DFT results

When YAl₂InN₄ (C2/m) is calculated with SevenNet-0 (machine-learned potential), the volume per atom is 11.3 Å3/atom.
We ran r2SCAN on MnBiO₄ (110) (I4₁/amd) (5.1 Å thick film) and found that its total magnetic moment per atom is 0.33 μ_B/atom.
When a neutral Zn-on-Cd antisite (site 1 of 3) in MgCd3Zn2Se6 (P3m1) (48-atom cell) is calculated with optB88-vdW, the calculated maximum bandgap in the neighbourhood of the Fermi energy is 0.715 eV and the calculated energy gap between occupied and unoccupied states is 0.715 eV.
We ran AM05 on Pt₂Ni₃ (Pm) and found that its calculated E_g is 0.00 eV.
We ran MS-PBEl on the neutral vanadium vacancy in ZrTi₂VN₄ (F222) (32-atom supercell, elemental reference states) (remark: doubtful: it includes the strain energy of another functional's geometry) and found that its ΔE_f is 1.40 eV.
When a sheet of Pt3SSe2Te3 (Cm) (1 layer) is calculated with HSE06, the calculated minimum direct band gap is 1.608 eV.
We ran HSE06 on In₄GaAsSb₄ (100) (I-4m2) (6.7 Å thick film) and found that its electron affinity is 4.27 eV.
We ran r2SCAN on Pb substituting for Ga (site 1 of 2) in MnGa2S2Se2 (C2) (1 in 10) and found that its total spin moment per cell is 24 μ_B and its largest local magnetic moment (spin contribution) is 4.388 μ_B.
We ran SCAN+rVV10 on a Mo substitutional on Sc (next to 5 As and 1 Te) in Sc₄As₃Te (Cmmm) (on 1 of 16 sublattice sites) (remark: doubtful: it includes the strain energy of another functional's geometry) and found that its substitution energy is 4.22 eV.
When a Cu substitutional on Si (site 1 of 2) in FeSi₂ (Cmce) (on 1 of 16 sublattice sites) is calculated with PBEsol (remark: doubtful: the moment doesn't fit the electron count, so bands are partly filled on this k-mesh), the calculated maximum bandgap in the neighbourhood of the Fermi energy is 0.323 eV and the calculated energy gap between occupied and unoccupied states is 0.000 eV. Experimentally, undoped FeSi2 (beta (orthorhombic), Cmce) has a band gap of 0.81 eV (single crystal, 70 K, optical transmission).
We ran HSE06 on Mo₂SSe₂Te (P3m1) and found that its calculated maximum bandgap in the neighbourhood of the Fermi energy is 0.844 eV and its calculated energy gap between occupied and unoccupied states is 0.844 eV.
When Sn₃SiGe₄C₈ (Fmm2) is calculated with N12-SX (remark: doubtful: it includes the strain energy of another functional's geometry), the mixing energy relative to SiGeC₂ and SnGeC₂ in the P-4m2 structure is 7.053 meV atom⁻¹.
We ran HSE06 on an As substitutional on S in Ag₂MnGeS₄ (I-4) (on 1 of 16 sublattice sites) and found that its calculated maximum bandgap in the neighbourhood of the Fermi energy is 0.963 eV, its calculated energy gap between occupied and unoccupied states is 0.312 eV, its total spin moment per cell is 1 μ_B and its largest local magnetic moment (spin contribution) is 4.437 μ_B.
We ran HSE06 on Si substituting for As (site 1 of 4) in GaAl4NAs4 (Cm) (1 in 20) and found that its calculated maximum bandgap in the neighbourhood of the Fermi energy is 0.831 eV and its calculated energy gap between occupied and unoccupied states is 0.000 eV.
We ran PBEsol on Sr4Zn2N2AsP (Pm) and found that its volume per atom is 21.7 Å3/atom.
When Sb substituting for Sn (site 1 of 2) in Ba2AuSn3 (Fmmm) (1 in 12) is calculated with vdW-DF2 (remark: doubtful: it includes the strain energy of another functional's geometry), the substitution energy is -0.13 eV.
We ran PBEsol on Ag3Cu2 (I4/mmm) (remark: without LO-TO splitting) and found that its highest-frequency Γ mode without LO–TO splitting is 221 cm-1.
When La substituting for Y in YZn6Ga2 (P4/mmm) (1 in 4) is calculated with r2SCAN, the density of states N(E) averaged over approximately E_F ± 0.4 eV is 0.218 states/eV per atom.
We ran PBEsol on the (010) surface of Sc5AlN6 (Cmmm) (19.8 Å film) and found that its valence band maximum below the vacuum level is 3.38 eV.
When Cu₂ZnPbS₄ (Pmn2₁) is calculated with PBEsol, the density of states N(E) averaged over approximately E_F ± 0.4 eV is 0.416 states/eV per atom.
We ran PBEsol on the (110) surface of TiAu3Zn2 (P4/mmm) (8.6 Å film) and found that its density of states N(E) averaged over approximately E_F ± 0.2 eV is 0.573 states/eV per atom and its largest local magnetic moment (spin contribution) is 0.882 μ_B.
When VO (P4/nmm) is calculated with PBEsol+U, the density of states N(E) averaged over approximately E_F ± 0.2 eV is 0.622 states/eV per atom and the mean Fermi speed is 4.120 10⁵ m/s.
We ran PBEsol on FePtNi₂ (I-4m2) and found that its volume per atom is 11.9 Å3/atom.
We ran HSE06 on the neutral F vacancy in RbHgGaF₆ (P312) (27-atom simulation cell) and found that its calculated maximum bandgap in the neighbourhood of the Fermi energy is 2.789 eV, its calculated energy gap between occupied and unoccupied states is 1.405 eV, its total spin moment per cell is 1 μ_B and its largest local magnetic moment (spin contribution) is 0.315 μ_B.
When a neutral Al vacancy (site 1 of 4) in ScAl4N5 (Cm) (50-atom cell, from the pure elements) is calculated with PET-OMat-S+D3(BJ) (machine-learned potential), the ΔE_f is 9.43 eV.
We ran r2SCAN on MgAuSb (110) (F-43m) (6.8 Å thick film) and found that its density of states N(E) averaged over approximately E_F ± 0.2 eV is 0.265 states/eV per atom.
We ran HSE06 on CaCuAs (P31m) and found that its calculated maximum bandgap in the neighbourhood of the Fermi energy is 0.235 eV and its calculated energy gap between occupied and unoccupied states is 0.235 eV.
When a Zn substitutional on In in Sc₃Pd₂In₃ (P-62m) (on 1 of 9 sublattice sites) is calculated with HISS (remark: doubtful: the average over energy may be far from the value at the Fermi level itself, and can even change the other way), the density of states N(E) averaged over approximately E_F ± 0.4 eV is 0.444 states/eV per atom.
When the neutral Al vacancy (next to 1 As and 3 Sb) in Al₄P₂AsSb (P3m1) (72-atom simulation cell) is calculated with r2SCAN, the average outward relaxation of the first-neighbor shell around the defect is -0.333 Å and the maximum host-atom displacement Δr_max is 0.411 Å.
When a neutral Tc-on-Li antisite in LiCa2TcH6 (Fm-3m) (40-atom cell, from the pure elements) is calculated with HSE06, the ΔE_f is 1.57 eV.
We ran PBEsol on Sc2HfIn3 (P4/mmm) and found that its density of states N(E) averaged over approximately E_F ± 0.4 eV is 0.823 states/eV per atom.
When Mg₃TiRh₄ (10-10) (R-3m) (3.8 Å thick film) is calculated with r2SCAN, the surface energy σ is 2.01 J/m^2.